DFT results

With HSE06, we obtain for intermetallic Ni3Co [P63/mmc] (+2.4% biaxial strain in the (0001) plane, other dimensions held) (remark: doubtful: the cells may be in different spin or electronic states, so their differences needn't come from the stated change) a net magnetic moment μ of 1.08 μ_B/atom. Measurements on unstrained Ni3Co (Fm-3m) find a saturation moment per atom of 0.9 μB (extrapolated to 0 K and infinite field, magnetic induction).
With PBEsol+U, we obtain for YOF [P4/nmm] a volume of 11.4 Å³ per atom. As measured, YOF (R-3m) has a volume of 13.10 Å³/atom (diffraction).
With PBEsol, we obtain for gold copper tin telluride (Au2CuSnTe4) [I-42m] (remark: without LO-TO splitting) an ω_max(Γ) of 184 cm^-1.
Calculations on Ge3S4Te2 [P3m1] (-0.5% biaxial strain in the (0001) plane) with HSE06+D3(BJ) yield an average DOS within approximately ±0.2 eV of the Fermi level of 0.348 states/eV per atom.
With PBEsol, we obtain for Ga2STe2 [Imm2] a volume of 27.9 Å³ per atom.
Calculations on ordered In0.6Ga0.4As0.6Sb0.4 [Imm2] (-1.5% uniaxial strain along [010]) with PBEsol yield a strain energy of 1.547 meV/atom and a uniaxial tensile stress (negative in compression) of -1.106 GPa.
Calculations on intermetallic Nb2Fe3Ni [R-3m] (spins parallel) with PBEsol yield an average DOS within approximately ±0.2 eV of the Fermi level of 1.007 states/eV per atom, a spin polarisation near the Fermi level of 23.21 % and a maximum local spin moment of 1.143 μ_B.
With PBEsol, we obtain for A-Gd2O3 a maximum local spin moment of 6.778 μ_B.